{"compound": "Ag5IO6", "space_group": "R-3c", "method": "r2SCAN", "average volume per atom [Å³ per atom]": 13.6, "observed": "volume = 13.63 Å³/atom (diffraction)"}
{"compound": "Tl", "space_group": "P63/mmc", "method": "BLYP", "average volume per atom [Å³ per atom]": 35.6, "observed": "volume = 28.57 Å³/atom (297 K, diffraction)"}
{"compound": "ScAu2", "space_group": "I4/mmm", "method": "vdW-DF-cx", "average volume per atom [Å³ per atom]": 17.9}
{"compound": "Ba3InS4Cl", "space_group": "I4/mcm", "method": "revPBE", "average volume per atom [Å³ per atom]": 29.9, "observed": "volume = 27.93 Å³/atom (296 K, diffraction)"}
{"compound": "monoclinic Cu2SnS3", "method": "LDA", "average volume per atom [Å³ per atom]": 18.9, "observed": "volume = 20.11 Å³/atom (diffraction)"}
{"compound": "BaZnP2O7", "space_group": "P-1", "method": "HSEsol", "average volume per atom [Å³ per atom]": 12.8, "observed": "volume = 13.01 Å³/atom (diffraction)"}
{"compound": "Bi2Hg3S2Cl8", "space_group": "C2/m", "method": "HSE06", "average volume per atom [Å³ per atom]": 27.9, "observed": "volume = 26.40 Å³/atom (293 K, diffraction)"}
{"compound": "SrFe12O19", "space_group": "P63/mmc", "method": "HSEsol", "average volume per atom [Å³ per atom]": 10.5, "observed": "volume = 10.39 Å³/atom (diffraction)"}
{"compound": "LiSrAl3N4", "space_group": "P-1", "method": "PBEsol", "average volume per atom [Å³ per atom]": 11.4}
{"compound": "Nb3Br8", "space_group": "R-3m", "method": "MS2", "average volume per atom [Å³ per atom]": 27.4, "observed": "volume = 25.64 Å³/atom (diffraction)"}
{"compound": "scheelite-type EuWO4", "method": "r2SCAN+rVV10", "average volume per atom [Å³ per atom]": 13.9}
{"compound": "CsLiSO4", "space_group": "Pnma", "method": "HSE06", "average volume per atom [Å³ per atom]": 16.6, "observed": "volume = 16.19 Å³/atom (diffraction)"}
{"compound": "delta-Ni2Si", "method": "optB88-vdW", "average volume per atom [Å³ per atom]": 11.1, "observed": "volume = 10.87 Å³/atom (diffraction)"}
{"compound": "Ba2YInTe5", "space_group": "Cmc2_1", "method": "r2SCAN+rVV10", "average volume per atom [Å³ per atom]": 36.2, "observed": "volume = 35.49 Å³/atom (153 K, diffraction)"}
{"compound": "Fe2(SeO3)3", "space_group": "P6_3/m", "method": "HSEsol", "average volume per atom [Å³ per atom]": 14.0, "observed": "volume = 14.04 Å³/atom (293 K, diffraction)"}
{"compound": "BiTaO4", "space_group": "Pnna", "method": "vdW-DF3-opt2", "average volume per atom [Å³ per atom]": 13.9, "observed": "volume = 13.72 Å³/atom (diffraction)"}
{"compound": "orthorhombic LaInO3", "method": "optB86b-vdW", "average volume per atom [Å³ per atom]": 14.1, "observed": "volume = 13.97 Å³/atom (295 K, diffraction)"}
{"compound": "C16 Zr2Ni", "space_group": "I4/mcm", "method": "PET-OMat (a learned potential that was trained on PBE), at its own relaxed structure and not DFT's", "average volume per atom [Å³ per atom]": 18.4, "observed": "volume = 18.47 Å³/atom (diffraction)"}
{"compound": "BaCoF4", "space_group": "Cmc21", "method": "PBEsol", "average volume per atom [Å³ per atom]": 14.6, "observed": "volume = 15.11 Å³/atom (296 K, diffraction)"}
{"compound": "rocksalt LiCl", "space_group": "Fm-3m", "method": "MS2", "average volume per atom [Å³ per atom]": 16.4, "observed": "volume = 17.00 Å³/atom (diffraction)"}
{"compound": "1T-CrTe2", "method": "revTPSS", "average volume per atom [Å³ per atom]": 25.2}
{"compound": "tetragonal gamma-LiAlO2", "method": "revPBE", "average volume per atom [Å³ per atom]": 11.0, "observed": "volume = 10.52 Å³/atom (diffraction)"}
{"compound": "LaNiC2", "space_group": "Amm2", "method": "r2SCAN", "average volume per atom [Å³ per atom]": 13.9}
{"compound": "EuIrGe3", "space_group": "I4mm", "method": "rVV10", "average volume per atom [Å³ per atom]": 20.8}
{"compound": "gupeiite (Fe3Si)", "method": "BLYP", "average volume per atom [Å³ per atom]": 11.5, "observed": "volume = 11.24 Å³/atom (diffraction)"}
{"compound": "K2SiO3", "space_group": "P2_1/c", "method": "PBE", "remark": "it relaxed far from the starting structure", "average volume per atom [Å³ per atom]": 17.7, "observed": "volume = 16.80 Å³/atom (diffraction)"}
{"compound": "OsGe2", "space_group": "C2/m", "method": "PBEsol", "average volume per atom [Å³ per atom]": 15.5}
{"compound": "filled skutterudite EuRu4Sb12", "method": "r2SCAN+D4", "average volume per atom [Å³ per atom]": 23.7}
{"compound": "In(OH)3", "space_group": "R-3", "method": "optB86b-vdW", "average volume per atom [Å³ per atom]": 9.1}
{"compound": "Heusler Ni2HfGa", "method": "vdW-DF3-opt2", "average volume per atom [Å³ per atom]": 13.8, "observed": "volume = 13.81 Å³/atom (diffraction)"}
{"compound": "omeiite (OsAs2)", "space_group": "Pnnm", "method": "vdW-DF-cx", "average volume per atom [Å³ per atom]": 16.9, "observed": "volume = 16.66 Å³/atom (298 K, diffraction)"}
{"compound": "NaInSe2", "space_group": "R-3m", "method": "r2SCAN", "average volume per atom [Å³ per atom]": 24.0, "observed": "volume = 23.79 Å³/atom (diffraction)"}